Computed values

TaSi4C5 (P3m1), substitutional germanium impurity at the silicon site (site 1 of 4), substituted fraction x = 1/16 by GFN1-xTB (tight binding) (remark: doubtful: the average over energy may be far from the value at the Fermi level itself, and can even change the other way) => density of states within about 0.4 eV of the Fermi level 0.208 states/eV per atom
(010) NiPtGeSi surface (Pmc2_1), d_slab = 11.8 Å by GGA-PBE => density of states within about 0.2 eV of the Fermi level 0.475 states/eV per atom
boron oxide (R-3c) by r²SCAN+rVV10 (remark: doubtful) => hole mass (harmonic mean over directions) 1.872 m_e
TlGaSe2 (I4/mcm) by RPBE => electron effective mass 0.35 m_e
(110) cubic indium nitride surface, d_slab = 14.1 Å by HSE06 hybrid DFT => electron affinity 4.84 eV [experiment: InN (P63mc): electron affinity = 5.8 eV (approximate value)]
InGaO3 (R3c) by GGA-PBEsol => lattice constant a 5.268 Å, lattice constant c 13.81 Å
ordered Sn0.5Ge0.5S (Pmc2_1), free-standing 2D crystal, 1L by DFT-LDA => theoretical band gap 1.35 eV
ordered Al0.5Ga1.5BP3 (Pm), substitutional carbon impurity at the phosphorus site (site 6 of 6), 16.7% C substitution by GGA-PBE => lattice constant a 6.395 Å, lattice constant b 3.326 Å, lattice constant c 8.988 Å, mean distance from the doped site to its 4 nearest neighbours 1.931 Å, change in volume per atom -9.047 %
Pt2B (P6_3/mmc), substitutional iridium impurity at the platinum site, 25% Ir substitution by GGA-PBEsol => density of states within about 0.4 eV of the Fermi level 0.478 states/eV per atom
Ag2LiCl2Br (P3m1), (11-20) surface, 5.8 Å film by PBE+D3 => theoretical smallest direct gap 2.165 eV
rhombohedral antimony telluride (R-3m), substitutional selenium impurity at the tellurium site (3-fold site), substituted fraction x = 1/21 by r²SCAN+D3(BJ) => lattice constant a 4.268 Å, mean distance from the doped site to its 3 nearest neighbours 2.812 Å, change in volume per atom -0.799 %
(11-20) SnSi2CGe2 surface (P3m1), d_slab = 7.6 Å by r2SCAN meta-GGA => ionization potential 4.84 eV
(100) TiCuGe surface (Cmcm), d_slab = 5.6 Å by GGA-PBEsol (remark: doubtful: it includes the strain energy of another functional's geometry) => surface energy 2.04 J/m2
Sc5YN6 (P2/m), substitutional carbon impurity at the nitrogen site (site 4 of 4), substituted fraction x = 1/12 by r2SCAN meta-GGA => theoretical gap between filled and empty levels 0.000 eV
WSSe (R3m), free-standing 2D crystal, 1L by PBE+D3(BJ) (remark: doubtful) => ionization potential 5.02 eV
PbSnO2 (P4/nmm), sheet, 3 layers by MACE-MPA-0+D3(BJ) (machine-learned potential) => cleavage energy 0.48 J/m2
body-centered cubic silver by r²SCAN+D3(BJ) => volume 17.1 Å³/atom [experiment: Ag (Fm-3m): volume = 16.87 Å³/atom (diffraction)]
Au5Fe3 (P2/m) by DFT-LDA => formation energy 0.25 eV/atom
(10-10) Al5Mo surface (P6_322), d_slab = 8.5 Å by DFT-LDA => density of states within about 0.2 eV of the Fermi level 0.510 states/eV per atom
CsI (Fm-3m), (001) surface, 7.6 Å film by GGA-PBEsol => theoretical smallest direct gap 4.008 eV [experiment: bulk CsI (B2 (CsCl-type), Pm-3m): band gap = 6.3 eV]
rhombohedral boron nitride, free-standing 2D crystal, 2-layer stack by rev-vdW-DF2 (remark: doubtful) => ionization potential 5.91 eV
ordered Al0.5In0.5P0.5As0.5 (I2_12_12_1) by GGA-PBEsol => hole mass (harmonic mean over directions) 0.288 m_e, energy of mixing from In2PAs and Al2PAs in the P-4m2 structure -0.395 meV/atom
W2NbHfC3 (R3m), neutral interstitial carbon, periodic cell with 28 atoms by GGA-PBE => density of states within about 0.4 eV of the Fermi level 0.363 states/eV per atom
WVO4 (Cmmm), (100) surface, 10.0 Å film by GGA-PBE => mean distance to the nearest neighbour 1.904 Å, distance between the film's outermost nuclei 9.150 Å, shortest distance between two atoms 1.770 Å
(11-20) Ca2F3Cl surface (R3m), d_slab = 5.9 Å by GGA-PBE => electron affinity 1.57 eV
ordered LaMg0.75Zn0.25 (Im-3m) by PET-MAD-S 1.6 (machine-learned potential) => transverse speed of sound in a polycrystal 1.794 km/s, elastic Debye temperature 191.4 K
WMoS2Te2 (Cm), sheet, 2 layers by r²SCAN+D3(BJ) => mean distance to the nearest neighbour 2.503 Å, height between the outermost atoms 10.59 Å, mean spacing of the layers 6.907 Å
(0001) epsilon-manganese surface, d_slab = 4.0 Å by r2SCAN meta-GGA (remark: doubtful: it includes the strain energy of another functional's geometry) => surface energy 2.81 J/m2
InScZnO4 (R3m) by r²SCANh => theoretical widest gap near the Fermi level 3.216 eV, theoretical gap between filled and empty levels 3.216 eV
(100) PNbS4 surface (I-4), d_slab = 11.3 Å by GGA-PBEsol (remark: doubtful: the cells may differ in a second way, such as a distortion that only some of them made, so their differences needn't come from the stated change) => surface energy -0.10 J/m2
1T-hafnium diselenide (P-3m1), substitutional arsenic impurity at the selenium site, substituted fraction x = 1/18 by r²SCAN+D3(BJ) => lattice constant a 3.743 Å, lattice constant c 6.149 Å, mean distance from the doped site to its 3 nearest neighbours 2.635 Å, change in volume per atom -1.700 %
(100) SnPbTl2Te4 surface (C2/m), d_slab = 22.2 Å by GGA-PBEsol => density of states within about 0.2 eV of the Fermi level 0.603 states/eV per atom